r²SCAN+rVV10 gives BF6InSr (space group P1) (remark: without LO-TO splitting) an ω_max(Γ) of 1114 1/cm.

r²SCAN+rVV10 predicts that BaFrS4Sb (space group P2_1/m) (remark: without LO-TO splitting) has an ω_max(Γ) of 397 1/cm.

r²SCAN+rVV10 gives BaSn3S6 (space group P21/m) (remark: without LO-TO splitting) an ω_max(Γ) of 341 1/cm.

r²SCAN+rVV10 gives ISbTe (space group C2/m) (remark: without LO-TO splitting) an ω_max(Γ) of 178 1/cm.

r2SCAN meta-GGA predicts that Cu3F8Rh (space group C222) (remark: has imaginary modes; without LO-TO splitting) has an ω_max(Γ) of 529 1/cm.

r²SCAN+rVV10 gives K2CuSb (space group Cmcm) (remark: has imaginary modes; without LO-TO splitting) an ω_max(Γ) of 248 1/cm.

r2SCAN meta-GGA predicts that alpha-GaHO2 (remark: without LO-TO splitting) has an ω_max(Γ) of 3104 1/cm.

r²SCAN+rVV10 predicts that C8H5KO4 (space group Pca21) (remark: without LO-TO splitting) has an ω_max(Γ) of 3198 1/cm.

r2SCAN meta-GGA predicts that ordered Sn0.5Ge0.5F3 (space group Fm-3m) (remark: has imaginary modes; without LO-TO splitting) has an ω_max(Γ) of 622 1/cm.

r2SCAN meta-GGA predicts that Ag3O4P (space group C2/c) (remark: without LO-TO splitting) has an ω_max(Γ) of 1014 1/cm.

r2SCAN meta-GGA predicts that CsH3F4 (space group R-3c) (remark: has imaginary modes; without LO-TO splitting) has an ω_max(Γ) of 3201 1/cm.

r²SCAN+rVV10 predicts that Sc2Se4Sr (space group Cmcm) (remark: without LO-TO splitting) has an ω_max(Γ) of 293 1/cm.

r2SCAN meta-GGA gives Ba3NaNbO6 (space group R-3c) (remark: without LO-TO splitting) an ω_max(Γ) of 675 1/cm.

r2SCAN meta-GGA gives Ag2HfF6 (space group P-62m) (remark: without LO-TO splitting) an ω_max(Γ) of 510 1/cm.

r²SCAN+rVV10 gives Ba2BiMgSb (space group Cmc2_1) (remark: without LO-TO splitting) an ω_max(Γ) of 224 1/cm.

r2SCAN meta-GGA gives CaSiSr (space group Pnma) (remark: without LO-TO splitting) an ω_max(Γ) of 245 1/cm.

r2SCAN meta-GGA predicts that BaCF (space group C2/m) (remark: without LO-TO splitting) has an ω_max(Γ) of 1906 1/cm.

r2SCAN meta-GGA gives Fe2Ge3Mn3 (space group P6_3/mcm) (remark: without LO-TO splitting) an ω_max(Γ) of 318 1/cm.

r2SCAN meta-GGA predicts that ordered ZnSe0.2S0.8 (space group P3m1) (remark: without LO-TO splitting) has an ω_max(Γ) of 339 1/cm.

r2SCAN meta-GGA gives BiGaO2S (space group P4mm) (remark: without LO-TO splitting) an ω_max(Γ) of 519 1/cm.

r²SCAN+rVV10 gives SrCuScTeSe2 (space group Cmcm) (remark: without LO-TO splitting) an ω_max(Γ) of 248 1/cm.

r2SCAN meta-GGA gives Ba2Cu2LaO8V (space group P4/mmm) (remark: has imaginary modes; without LO-TO splitting) an ω_max(Γ) of 636 1/cm.

r2SCAN meta-GGA gives MgO12Te3W (space group P2) (remark: has imaginary modes; without LO-TO splitting) an ω_max(Γ) of 870 1/cm.

r2SCAN meta-GGA gives LiNO3 (space group R-3c) (remark: without LO-TO splitting) an ω_max(Γ) of 1406 1/cm. In the lab, it shows a highest zone-centre phonon of 1385 cm⁻¹ (single crystal, polarized Raman spectroscopy).